[PBE0] monoclinic CuF2: a = 3.366 angstrom, lattice parameter b = 4.568 angstrom, length of lattice vector c = 5.334 angstrom, unit-cell angle β = 120.44 °; vs experiment: a = 3.294, b = 4.568, c = 5.358 Å (4.2 K, neutron powder diffraction, on the paper's own axes)
[DFT (r2SCAN)] tetragonal PbLi2GeS4 (space group I-42m): a = 6.522 angstrom, length of lattice vector c = 7.882 angstrom; vs experiment: a = 6.522, c = 7.76 Å (tetragonal, 173 K)
[PBE0] tetragonal TiPbO3 (space group P4mm): ΔH_f = -2.4 eV/atom; vs experiment: formation enthalpy -1198.7 kJ/mol (macedonite, 298.15 K)
[r²SCAN, Reuss's bound, as under hydrostatic pressure] triclinic WCuO4: bulk modulus B = 86 GPa; vs experiment: bulk modulus 139 GPa